DFT results

Pb3SSe2 (space group Immm, orthorhombic), neutral antisite selenium on the lead sublattice (site 2 of 2), 30-atom cell by hybrid DFT (HSE06) => calculated max. energy gap near EF 0.959 eV, calculated gap between the highest occupied and lowest unoccupied levels 0.959 eV
MgZn2S3 (space group Cm, monoclinic) by HSE06@PBE => calculated max. energy gap near EF 3.359 eV, calculated gap between the highest occupied and lowest unoccupied levels 3.359 eV
MgZn3O4 (space group Amm2, orthorhombic) by HSE06@PBE => calculated max. energy gap near EF 2.986 eV, calculated gap between the highest occupied and lowest unoccupied levels 2.986 eV; vs expt.: Mg0.25Zn0.75O (alloy, wurtzite, P63mc): band gap = 3.8 eV (film, 300 K, optical absorption)
SnGe3Se3Te (space group Pm, monoclinic), phosphorus dopant on a selenium site (next to 3 Ge), 16.7% P by rSCAN => calculated max. energy gap near EF 0.705 eV, calculated gap between the highest occupied and lowest unoccupied levels 0.000 eV
Cs2AgAlCl6 (space group Fm-3m, cubic) by B3LYP => calculated max. energy gap near EF 4.079 eV, calculated gap between the highest occupied and lowest unoccupied levels 4.079 eV
Al4P3Sb (space group P1, triclinic), silicon dopant on a phosphorus site (site 2 of 3), 1 in 12 by DFT (r2SCAN) => calculated max. energy gap near EF 0.788 eV, calculated gap between the highest occupied and lowest unoccupied levels 0.000 eV
Tl3AsO4 (space group P63), Si substituting for As, 1 in 4 by DFT (PBEsol) => calculated max. energy gap near EF 2.387 eV, calculated gap between the highest occupied and lowest unoccupied levels 0.000 eV
Cs3NbO8 (space group I-42m, tetragonal) by hybrid DFT (HSE06) => calculated max. energy gap near EF 4.672 eV, calculated gap between the highest occupied and lowest unoccupied levels 4.672 eV
BiSb3SeTe5 (space group R3m), P substituting for Se, 1 in 4 by r²SCAN+D4 => calculated max. energy gap near EF 0.470 eV, calculated gap between the highest occupied and lowest unoccupied levels 0.000 eV
GeSi2O6 (space group C2, monoclinic), neutral missing oxygen atom (site 3 of 3), 36-atom cell by PBE0@PBE => calculated max. energy gap near EF 7.102 eV, calculated gap between the highest occupied and lowest unoccupied levels 7.102 eV
Cd2Zn3SeTe4 (space group Cm), neutral Zn-on-Te antisite (site 4 of 4), 30-atom cell by HSE03 => calculated max. energy gap near EF 0.715 eV, calculated gap between the highest occupied and lowest unoccupied levels 0.000 eV
tetragonal perovskite strontium hafnate, nitrogen dopant on an oxygen site (6-fold site), 1 in 18 by DFT (PBEsol) => calculated max. energy gap near EF 3.136 eV, calculated gap between the highest occupied and lowest unoccupied levels 0.000 eV; vs expt.: undoped SrHfO3 (cubic perovskite, Pm-3m): band gap = 6.1 eV